1. monoclinic ZrO2 (P21/c): DFT-HSE06 cell length a 5.151 angstrom, b-axis length 5.197 angstrom, lattice parameter c 5.324 angstrom, lattice angle β 99.58 °; vs observed: a = 5.147, b = 5.205, c = 5.319 Å (powder XRD, on the paper's own axes)
2. β-cadmium tellurite (No. 62): DFT-r2SCAN cell length a 7.493 angstrom, b-axis length 14.566 angstrom, lattice parameter c 11.082 angstrom; vs observed: a = 7.458, b = 14.522, c = 11.046 Å (293 K, diffraction, on the paper's own axes)
3. Tl4CdI6 (No. 128): r2SCAN+D4 cell length a 9.368 angstrom, lattice parameter c 9.824 angstrom; vs observed: a = 9.222, c = 9.603 Å (Tl4HgBr6 type)
4. cubic titanium tetrabromide: optB86b-vdW cell length a 11.106 angstrom; vs observed: a = 11.27 Å (D1_1 (SnI4 type), diffraction)
5. Ba5In4Te4S7 (No. 44): r2SCAN+rVV10 cell length a 4.391 angstrom, b-axis length 39.104 angstrom, lattice parameter c 7.361 angstrom; vs observed: a = 4.376, b = 39.11, c = 7.345 Å (293 K, diffraction, on the paper's own axes)
6. B20 manganese monosilicide (No. 198): B3LYP cell length a 4.744 angstrom; vs observed: a = 4.56 Å (cubic)
7. SnGeS3 (No. 14): RPBE (remark: it relaxed far from the starting structure) cell length a 9.148 angstrom, b-axis length 11.279 angstrom, lattice parameter c 7.020 angstrom, lattice angle β 103.19 °; vs observed: b = 10.22, c = 6.873 Å (on the paper's own axes)
8. BaSnS2 (P21/c): HSE06+D3 cell length a 6.023 angstrom, b-axis length 11.921 angstrom, lattice parameter c 6.162 angstrom, lattice angle β 97.75 °; vs observed: a = 6.092, b = 12.162, c = 6.246 Å (monoclinic, P21/c setting, powder XRD, on the paper's own axes)
9. portlandite (slaked lime): RPBE cell length a 3.691 angstrom, lattice parameter c 5.676 angstrom; vs observed: a = 3.593, c = 4.909 Å (portlandite (CdI2 type), 299 K, X-ray diffraction)
10. Heusler Ni2MnSn (Fm-3m): PBE+D3 cell length a 5.991 angstrom; vs observed: a = 6.048 Å (L2_1 (Heusler))
11. rhombohedral bismuth(III) selenide: vdW-DF3-opt2 cell length a 4.167 angstrom, lattice parameter c 28.677 angstrom; vs observed: a = 4.136, c = 28.615 Å (tetradymite-type)
12. orthorhombic osmium diboride: HSE06+D3 cell length a 2.827 angstrom, b-axis length 4.629 angstrom, lattice parameter c 4.043 angstrom; vs observed: a = 4.685, b = 2.873, c = 4.077 Å (orthorhombic, powder XRD, on the paper's own axes)
13. Ba2BiInSe5 (No. 36): r2SCAN+D4 cell length a 4.329 angstrom, b-axis length 19.163 angstrom, lattice parameter c 13.284 angstrom; vs observed: a = 4.328, b = 19.117, c = 13.181 Å (293 K, diffraction, on the paper's own axes)
14. cotunnite-type strontium hydride: OFR2 cell length a 6.288 angstrom, b-axis length 3.813 angstrom, lattice parameter c 7.232 angstrom; vs observed: a = 6.382, b = 3.874, c = 7.322 Å (powder X-ray diffraction, on the paper's own axes)
15. half-Heusler zirconium nickel tin: HSEsol cell length a 6.044 angstrom; vs observed: a = 6.099 Å (diffraction)
16. B1 lanthanum phosphide: RPBE cell length a 6.101 angstrom; vs observed: a = 6.01 Å (rock-salt)
17. MnI2 (P-3m1): DFT-r2SCAN cell length a 4.155 angstrom, lattice parameter c 7.135 angstrom; vs observed: a = 4.16, c = 6.82 Å (CdI2 type)
18. hexacarbonylchromium (No. 62): revPBE+D3 (remark: D3 may have made this false) cell length a 11.674 angstrom, b-axis length 11.061 angstrom, lattice parameter c 6.277 angstrom; vs observed: a = 11.474, b = 10.894, c = 6.189 Å (11 K, diffraction, on the paper's own axes)
19. MoPt (Pmma): BLYP cell length a 4.564 angstrom, b-axis length 2.798 angstrom, lattice parameter c 5.056 angstrom; vs observed: a = 4.475, b = 2.729, c = 4.914 Å (on the paper's own axes)
20. zinc silicate (No. 148): MS2 cell length a 13.943 angstrom, lattice parameter c 9.276 angstrom; vs observed: a = 13.94, c = 9.31 Å (willemite)
21. hexagonal InGaO3 (P63/mmc): DFT-PBE cell length a 3.365 angstrom, lattice parameter c 12.209 angstrom; vs observed: a = 3.31, c = 12.039 Å (diffraction)
22. vacancy-ordered double perovskite rubidium hexabromotellurate (No. 225): DFT-r2SCAN cell length a 10.867 angstrom; vs observed: a = 10.713 Å (X-ray diffraction)
23. IrGe (No. 62): revPBE cell length a 5.624 angstrom, b-axis length 3.624 angstrom, lattice parameter c 6.362 angstrom; vs observed: a = 5.611, b = 3.49, c = 6.281 Å (diffraction, on the paper's own axes)
24. antifluorite Li2Se (Fm-3m): DFT (LDA) cell length a 5.848 angstrom; vs observed: a = 6.005 Å (antifluorite)
25. Sr2YNbO6 (P21/c): r2SCAN+D4 cell length a 5.795 angstrom, b-axis length 5.875 angstrom, lattice parameter c 10.046 angstrom, lattice angle β 125.02 °
26. AuGa2 (No. 225): r2SCAN+rVV10 cell length a 6.069 angstrom; vs observed: a = 6.08 Å (fluorite, 298 K)
27. WAl4 (No. 8): r2SCAN0 cell length a 5.221 angstrom, b-axis length 17.644 angstrom, lattice parameter c 5.185 angstrom, lattice angle β 99.64 °
28. perovskite potassium zinc fluoride: revPBE cell length a 4.190 angstrom; vs observed: a = 4.05 Å
29. A15 Mo3Ga (Pm-3n): B3LYP cell length a 4.976 angstrom; vs observed: a = 4.943 Å (β-W type)
30. wolframite-type iron tungstate: B3LYP cell length a 4.787 angstrom, b-axis length 5.784 angstrom, lattice parameter c 5.028 angstrom, lattice angle β 89.73 °; vs observed: a = 4.742, b = 5.716, c = 4.971 Å (single crystal, 300 K, single-crystal XRD, on the paper's own axes)
31. Cd4As2I3 (No. 205): revPBE+D3 cell length a 12.910 angstrom; vs observed: a = 12.993 Å (diffraction)
32. lead tetraborate (No. 31): optB86b-vdW cell length a 10.874 angstrom, b-axis length 4.470 angstrom, lattice parameter c 4.263 angstrom; vs observed: a = 10.86, b = 4.463, c = 4.251 Å (293 K, diffraction, on the paper's own axes)